| Crystal | Space group | Method | Result | observed |
|---|---|---|---|---|
| FrAmF6 | R-3 | r²SCAN | me* (∥ ab) 49 m₀; electron effective mass along c 28 m₀ | - |
| Cl6CsNp | #166 | r²SCAN+U | Cl quadrupolar coupling constant CQ (absolute value) 13.8 MHz; frequency of the uppermost Cl NQR line 7.10 MHz | - |
| Sc2SiO4(CO3) | P-1 | r²SCAN | average volume per atom 10 Å³ per atom | - |
| Ga3OSr6 | #36 | r²SCAN | nearest-neighbour Sr–O distance 2.34 Å; NN Ga–Ga separation 2.55 Å; nearest-neighbour Sr–Ga distance 3.16 Å | - |
| Rh2FeSn | I4/mmm | r²SCAN | saturation magnetization 0.81 T; electron spin polarisation at εF -8 % | saturation moment per atom = 0.925 μB |
| CoAl2Cl8 (cobalt(II) tetrachloroaluminate) | #15 | HSE06 | calculated E_gap 4.3 eV | - |
| CrGa3Ru4 | #139 | r²SCAN | zz component of the Cr electric-field-gradient tensor in its principal axis system -0.75 ×10²¹ V/m²; ηQ(Cr) 0.00; Cr quadrupolar coupling constant CQ (absolute value) 2.71 MHz; frequency of the uppermost Cr NQR line 1.35 MHz; zz component of the Ru electric-field-gradient tensor in its principal axis system -0.88 ×10²¹ V/m²; ηQ(Ru) 0.01 | - |
| AgHf2Ta | #123 | r²SCAN | bare intraband plasma frequency ħω_p 3.99 eV; smallest eigenvalue of the unscreened plasma frequency tensor 2.51 eV; lowest plasmon energy 14.73 eV; plasmonic figure of merit −ε′/ε″ at 633 nm 0.28; opaque-surface solar absorptance α_sol 38 %; visible light transmission (VLT) through a 10 nm film 20 % | - |
| Cd2Na3Pd3 | #189 | r²SCAN | product of resistivity and electron mean free path along the least favourable axis 25.4 ×10⁻¹⁶ Ω m² | - |
| C12H10ClFN2O2 | #2 | HSE06 | calculated smallest direct gap 3.92 eV; calculated band gap in the presence of spin-orbit coupling 3.84 eV | - |
| BiBr6CsMg | #149 | HSE06 | calculated E_gap 4.4 eV | - |
| V2Ni9Pt | P4/mmm | r²SCAN | density of states at the Fermi energy including spin-orbit interaction 0.51 per eV per atom; cohesive energy per atom with spin-orbit coupling (SOC) 4.78 eV atom⁻¹ | - |